Calculated properties

formula	symmetry	case	theory	remark	formation energy [eV atom⁻¹]	measured
Ti2MoN3	Immm	-	AM05	-	-1.56	-
tetragonal Ti2MnRu	P4/mmm, #123	-	DFT-LDA	-	-0.55	-
monoclinic ordered Ga0.5Al0.5N	Cm, #8	Cm-type order, 50% pairs of dissimilar atoms	DFT (PBE)	-	-0.93	-
tetragonal Ga3AlP2As2	P-4m2, #115	-	r2SCAN meta-GGA	doubtful: it includes the strain energy of another functional's geometry	-0.54	-
rhombohedral AgCu5Al2	R-3m, #166	-	DFT (PBE)	-	-0.14	-
HfWO5	Pmn21	-	DFT (PBE)	doubtful: it includes the strain energy of another functional's geometry	-2.71	-
orthorhombic InCuO	Cmme, #67	-	DFT (PBE)	-	-0.44	-
monoclinic HfZr3Ti2N6	Cm, #8	-	PET-OMat-S (machine-learned potential)	-	-1.77	-
tetragonal KLaRu2O6	P4/mmm, #123	-	MACE-MPA-0 (machine-learned potential)	-	-1.84	-
tetragonal gallium(II) sulfide	I4/mcm, #140	-	PET-OMAD-S (machine-learned potential)	-	-0.50	GaS (P63/mmc): formation enthalpy -210 kJ/mol (298 K)
CdMg4S3Se2	R3m	-	r2SCAN+rVV10	-	-1.43	-
orthorhombic TaRuO4	Cmmm, #65	-	DFT (PBE)	-	-1.91	-
monoclinic W2TiVO8	Cm, #8	-	DFT (PBEsol)	doubtful: it relaxed to a cell whose proportions differ from the given one's by over 8%	-2.33	-
orthorhombic AgPd2Sn	Pmm2, #25	-	MACE-MPA-0 (machine-learned potential)	-	-0.33	-
Ba2TiPbO6	P4/mmm	-	r2SCAN meta-GGA	-	-2.63	-
Nb4Ga3Al	Pmmm	-	DFT (PBEsol)	-	-0.28	-
rhombohedral Ag2AlBZrO6	R3m, #160	-	DFT (PBE)	-	-1.90	-
Nb2Mo2CP3	P3m1	-	vdW-DF	-	-0.53	-
tetragonal HfGeN2	P4/mmm, #123	-	LAK	-	-0.45	-
PbCdH4	P4/mmm	-	DFT-LDA	-	0.38	-
rhombohedral lithium aluminum telluride	R3m, #160	-	LAK	-	-0.68	-
tetragonal Pb2BiTaO6	I4/m, #87	-	DFT-LDA	-	-2.02	-
orthorhombic Co2Ni3Si10	Immm, #71	-	DFT (PBEsol)	-	-0.54	-
trigonal TiCrC	P3m1, #156	-	DFT (PBE)	-	-0.39	-
Mg3ZnS4	P-6m2	-	SevenNet-l3i5 (machine-learned potential)	-	-1.20	-
Li4SrCS	P-6m2	-	PBE+D3(BJ)	doubtful: it includes the strain energy of another functional's geometry	-0.22	-
monoclinic TiRu3O8	P2/m, #10	-	r2SCAN+D3(BJ)	doubtful: it includes the strain energy of another functional's geometry	-1.68	-
CsKGe2Cl6	P4/mmm	-	DFT (PBEsol)	-	-1.36	-
orthorhombic VTaSi2	Pmm2, #25	-	DFT (PBEsol)	-	-0.38	-
SnGe3Se4	Pm	-	DFT-LDA	-	-0.24	-
tetragonal CaCuGaP2	I-4m2, #119	-	WC	-	-0.53	-
trigonal RuCo2Si6	P-3m1, #164	-	DFT (PBE)	-	-0.40	-